MoMnSr2O6 (Fm-3m), 4.5 GPa; DFT-PBE (remark: doubtful); volume: 11.7 A^3/atom; vs observed: MoMnSr2O6 (P21/c) at ambient pressure: volume 12.81 Å³/atom (diffraction)
ordered Sc0.5In0.5N (R-3m), biaxial ε_∥ = -0.8%, (0001) plane; PET-OMat-S (machine-learned potential); volume: 12.1 A^3/atom
Rh2CuN2Cl2 (R3m); PET-OMAD-S (machine-learned potential); volume: 13.7 A^3/atom
ordered Ge0.75Si0.25O2 (P2), +4.5% axial strain in the [100] direction; DFT-PBE; volume: 9.3 A^3/atom